DFT results

formula & space group & case & experiment & theory & remark & result \\
\hline
HfN & P63/mmc, No. 194 & - & - & r2SCAN meta-GGA & - & density of states within about 0.2 eV of the Fermi level 0.243 states/eV per atom; mean Fermi velocity 5.192 10⁵ m/s \\
Bi2SSeTe & R3m, No. 160 & freestanding sheet, number of layers: 2 & - & SevenNet-l3i5+D3(BJ) (machine-learned potential) & - & cleavage energy 0.42 J/m2 \\
zinc-blende CdSe & F-43m, No. 216 & - & CdSe (P63mc): volume 28.05 Å³/atom (diffraction) & DFT (PBE) & - & volume 29.8 Å³/atom \\
HfZrSi2SeS & Imm2, No. 44 & - & - & r2SCAN meta-GGA & - & formation energy -1.22 eV/atom \\
wurtzite CdTe & - & - & CdTe (P63mc): band gap 1.47 eV (film, UV-Vis absorption) & DFT (PBEsol) & - & calculated band gap 0.51 eV \\
AgAlSSe & Cc & (010) surface, 12.2 Å film & - & r2SCAN meta-GGA & - & electron affinity 3.88 eV \\
LaB6 & Pm-3m & (110) surface, 11.7 Å film & - & DFT (PBEsol) & - & surface energy 3.03 J/m2 \\
Zn2SeO & P-4m2, No. 115 & - & - & DFT (PBEsol) & - & volume 16.5 Å³/atom \\
GeSiO4 & Cmmm & - & - & DFT (PBE) & - & volume 8.9 Å³/atom \\
LiAgF2 (100) surface & Pmn21, No. 31 & d_slab = 4.7 Å & - & rSCAN & - & ionization energy 6.20 eV \\
wurtzite AlAs & P63mc & (10-10) surface, 3.5 Å film & - & DFT (PBE) & - & surface energy 0.52 J/m2 \\
Pt2Ni2Si3Ge & I4mm, No. 107 & - & - & DFT (PBE) & doubtful: it includes the strain energy of another functional's geometry & formation energy -0.39 eV/atom \\
Zr3InCN3 & P4/mmm, No. 123 & - & - & DFT-LDA & doubtful & density of states within about 0.4 eV of the Fermi level 0.221 states/eV per atom \\
CdPb & P-6m2 & - & - & PW91 & - & density of states within about 0.2 eV of the Fermi level 0.464 states/eV per atom \\
ordered Ca0.5Ba0.5S (11-20) surface & R-3m, No. 166 & d_slab = 8.5 Å & - & SevenNet-0+D3(BJ) (machine-learned potential) & - & surface energy 0.89 J/m2 \\
NbSiC2 (11-20) surface & R3m, No. 160 & d_slab = 4.8 Å & - & AM05 & - & work function 4.11 eV \\
WSiC2 (11-20) surface & R3m, No. 160 & d_slab = 4.7 Å & - & DFT (PBE) & - & surface energy 1.90 J/m2 \\
MgZnO2 & R-3m & (11-20) surface, 7.6 Å film & - & DFT (PBE) & - & mean distance to the nearest neighbour 2.056 Å; distance between the film's outermost nuclei 5.994 Å; shortest distance between two atoms 2.001 Å \\
La2O2Se (11-20) surface & P-3m1, No. 164 & d_slab = 4.0 Å & - & DFT (PBE) & - & ionization energy 4.40 eV \\
LiH2OCl & Cmcm, No. 63 & - & volume 11.10 Å³/atom (diffraction) & r2SCAN meta-GGA & - & volume 11.1 Å³/atom \\
Ni3Pt5GeSi3 & Pm, No. 6 & - & - & revTPSS & doubtful: it includes the strain energy of another functional's geometry & formation energy -0.51 eV/atom \\
Na2ClF (110) surface & P4/mmm, No. 123 & d_slab = 13.3 Å & - & PBE+D3(BJ) & - & electron affinity 1.72 eV \\
IrPtSi2 & Pmn21, No. 31 & - & - & r2SCAN meta-GGA & - & volume 14.6 Å³/atom \\
YSc2InN4 & I-4m2, No. 119 & - & - & DFT (PBEsol) & - & lattice constant a 4.626 Å; lattice constant c 9.233 Å \\